- Ga6Se5S (space group P3m1), +2.4% uniaxial strain along [1-100]: PET-OMAD-S+D3(BJ) (machine-learned potential) (remark: without LO-TO splitting) highest optical phonon frequency at Γ 322 cm^-1
- gamma-magnesium orthogermanate, -3% uniaxial strain along [001]: BLYP (remark: without LO-TO splitting) highest optical phonon frequency at Γ 712 cm^-1 [measured: unstrained Mg2GeO4 (Fd-3m): highest zone-centre phonon = 777 cm⁻¹ (powder, Raman)]
- CuAu-ordered Ga0.5Al0.5As: GGA-PBEsol (remark: without LO-TO splitting) highest optical phonon frequency at Γ 367 cm^-1
- PdNiAgIn2 (space group P3m1, #156): GGA-PBEsol (remark: without LO-TO splitting) highest optical phonon frequency at Γ 228 cm^-1